Calculated properties

GGA-PBE gives AlB2-type TiB2 (P6/mmm) (at 1.5 GPa) a volume of 8.5 Å³ per atom. As measured, TiB2 (P6/mmm) at ambient pressure has a volume of 8.59 Å³/atom (diffraction).
LDA predicts that 1T-LiTiS2 (P-3m1) (+1.6% biaxial strain in the (11-20) plane, other dimensions held) has a density of electronic states g(E) within roughly 0.2 eV on either side of the Fermi level of 0.493 states/eV per atom, an average vF of 3.857 10⁵ m/s, a strain energy of 4.064 meV per atom and an avg. in-plane stress (+ = tension) of 2.760 GPa.
r²SCAN predicts that ZnCu (P6_3/mmc) has a (ρλ)_c of 7.681 10⁻¹⁶ Ω m².
PBE0 gives xenotime-type LuAsO4 (on the lattice of LuVO4) a calculated minimum vertical band gap of 6.429 eV.
PET-OMAD-S (machine-learned potential) gives Li2PdAl (F-43m) a Voigt–Reuss–Hill shear modulus of 30.48 GPa, a Hill Young's modulus EH of 79.94 GPa, an elastic tensor component C11 of 91.57 GPa, an elastic tensor component C12 of 60.21 GPa, an elastic tensor component C44 of 47.45 GPa and a ν_VRH of 0.311.
EAM (force field) predicts that L11 NiCu (R-3m) has a volume of 11.3 Å³ per atom.
GGA-PBEsol gives In2PN (P-4m2) an elastic tensor component C44 of 43.38 GPa, a ν_VRH of 0.330, an empirically estimated Vickers hardness of 5.325 GPa, an aggregate compressional wave velocity VP of 4.926 km s⁻¹, a polycrystalline shear wave velocity of 2.483 km s⁻¹ and a θD^el of 305.7 K.
GGA-PBE gives Hf3NbB8 (P6/mmm) a volume of 9.8 Å³ per atom.